Simulation summary

compound & symmetry & system & expt. & theory & remark & result \\
\hline
YScSeS & R3m & - & - & r2SCAN meta-GGA & - & average volume per atom 20.8 Å3/atom \\
Ti$_2$RuBe & P4/mmm & (103) surface & - & r2SCAN meta-GGA & - & electron work function 4.20 eV \\
TlBO$_2$ & P4$_1$ & - & volume = 15.91 Å³/atom (diffraction) & r2SCAN+rVV10 & - & average volume per atom 15.4 Å3/atom \\
La$_2$PbBi & Pmmn & - & - & r2SCAN+rVV10 & - & bulk modulus 54 GPa \\
LuMnB$_2$ & Pnma & - & - & r2SCAN meta-GGA & - & net magnetic moment μ 0.00 μB/atom \\
Cs$_2$MgS$_3$ & P2$_1$/c & - & - & r2SCAN+rVV10 & - & elongation of the Wulff polyhedron 1.38; Wulff shape flatness 1.06; Wulff area fraction of the main facet family 29 %; area-weighted mean surface energy from the Wulff construction 0.34 J m⁻²; nanoparticle formation energy (size 5 nm) -1.218 eV/atom; particle sphericity from the Wulff construction 0.92 \\
CaY$_8$MgSi$_6$O$_{26}$ & P3 & - & - & r2SCAN meta-GGA & - & formation enthalpy -3.54 eV/atom \\
BaPbBiSbO$_6$ & P2$_1$ & - & - & r2SCAN meta-GGA & - & net magnetic moment μ 0.00 μB/atom \\
MoAsTe2 & P-3m1 & - & - & optB86b-vdW & - & density 6.99 g/cm3; E$_{hull}$ (compound itself excluded from the hull) 13 meV/atom \\
C2F4 & P21/c & - & - & HSE06 hybrid DFT & - & calculated energy gap 6.66 eV \\
BaPtGa & P$\bar{6}$m2 & - & - & r2SCAN meta-GGA & - & shear modulus of elasticity 11 GPa; E 32 GPa \\
SrCeGd$_{11}$Cu$_3$O$_{24}$ & P1 & (10$\bar{1}$) surface & - & r2SCAN meta-GGA & may be polar & surface energy γ 1.10 J m⁻² \\